DFT results

[hybrid DFT (HSE06)] hexagonal zinc nickel silicide (Zn2NiSi) [P63/mmc]: electronic DOS in a window of about ±0.2 eV centered on the Fermi energy = 0.220 states/eV per atom
[vdW-DF-C09] HfNbMo [Imma]: electronic DOS in a window of about ±0.2 eV centered on the Fermi energy = 1.011 states/eV per atom
[AM05+SOC] hexagonal cerium copper germanide (CeCuGe) [P63/mmc], +1.6% (0001) biaxial strain: electronic DOS in a window of about ±0.2 eV centered on the Fermi energy = 2.942 states/eV per atom, max. atomic spin moment ms = 0.618 Bohr magnetons, maximum on-site orbital magnetic moment (absolute value) = 0.430 Bohr magnetons [experimental value: unstrained CeCuGe (P63/mmc): ordered moment 1.11 μB (for Ce, 1.5 K, neutron powder diffraction)]
[DFT-PBEsol] V2Ni2PtPd [Pmm2], -1.5% biaxial strain in the (100) plane: electronic DOS in a window of about ±0.2 eV centered on the Fermi energy = 0.839 states/eV per atom, strain energy per atom = 7.635 meV/atom, mean in-plane stress σ∥ (positive = tensile) = -6.467 GPa
[DFT-PBEsol] hexagonal intermetallic Ti2AgNiAl2 [P-6m2]: electronic DOS in a window of about ±0.2 eV centered on the Fermi energy = 0.901 states/eV per atom, modulus of rigidity (Hill average) = 56.73 GPa, E_Hill = 149.1 GPa, single-crystal elastic constant C11 = 246.2 GPa, single-crystal elastic constant C12 = 105.3 GPa, single-crystal elastic constant C13 = 86.90 GPa
[PBEsol+D3(BJ)] In [I4/mmm], -2% uniaxial strain along [001]: electronic DOS in a window of about ±0.2 eV centered on the Fermi energy = 0.431 states/eV per atom, mean carrier speed at the Fermi energy = 15.43 10⁵ m/s, direction-averaged Drude plasma frequency = 11.16 eV, ab-plane unscreened plasma frequency = 11.13 eV, unscreened plasma frequency along c = 11.21 eV, direction-averaged resistivity scaling figure of merit (ρ0λ) = 6.471 10⁻¹⁶ Ω m² [experimental value: unstrained In (I4/mmm): plasma energy 10.9 eV (unrestricted Drude plus two-Lorentz fit)]
[LDA (VWN)] LaPtSb [P3m1]: electronic DOS in a window of about ±0.2 eV centered on the Fermi energy = 0.438 states/eV per atom, mean carrier speed at the Fermi energy = 3.662 10⁵ m/s
[hybrid DFT (HSE06)] hexagonal cadmium molybdenum nitride (CdMoN2) [P63mc]: electronic DOS in a window of about ±0.2 eV centered on the Fermi energy = 0.091 states/eV per atom
[LDA+SOC] orthorhombic Hf3ZrC2N2 [Pmm2]: electronic DOS in a window of about ±0.2 eV centered on the Fermi energy = 0.195 states/eV per atom
[DFT (r2SCAN)] TiW4 [I4/m]: electronic DOS in a window of about ±0.2 eV centered on the Fermi energy = 0.557 states/eV per atom
[DFT-PBEsol] orthorhombic hafnium zirconium molybdenum carbide (Hf2ZrMoC4) [Pmmm] (remark: doubtful: the average over energy may be far from the value at the Fermi level itself, and can even change the other way): electronic DOS in a window of about ±0.2 eV centered on the Fermi energy = 0.368 states/eV per atom
[DFT (r2SCAN)] orthorhombic tantalum tungsten nitride (TaWN2) [Pmc21]: electronic DOS in a window of about ±0.2 eV centered on the Fermi energy = 0.562 states/eV per atom